DFT results

* LaPd2Sb2 [P4/nmm], -0.5% biaxial strain in the (100) plane: r2SCAN calculated E_g 0.00 eV; vs measured: unstrained LaPd2Sb2 (P4/nmm): band gap 0 eV (a metal, no gap)
* NiAs-type titanium monoarsenide, under biaxial strain of +1.6% in the (0001) plane, other dimensions fixed: PET-MAD-S 1.6 (machine-learned potential) elastic strain energy 6.635 meV atom⁻¹, mean biaxial stress (tension positive) 3.645 GPa
* Zn6MgO7 [Cm]: SevenNet-0 (machine-learned potential) polycrystalline shear modulus in the Voigt-Reuss-Hill approximation 37.96 GPa, E_VRH 103.5 GPa, Poisson's ratio from the Hill-averaged bulk and shear moduli 0.364, longitudinal wave velocity of the polycrystalline aggregate 5.925 km s⁻¹, isotropic aggregate V_S 2.740 km s⁻¹, Debye characteristic temperature from elastic data 397.0 K
* Zn2SeS [P-4m2], biaxially strained by +2% in the (001) plane: Stillinger-Weber (force field) elastic strain energy 5.297 meV atom⁻¹, mean biaxial stress (tension positive) 1.962 GPa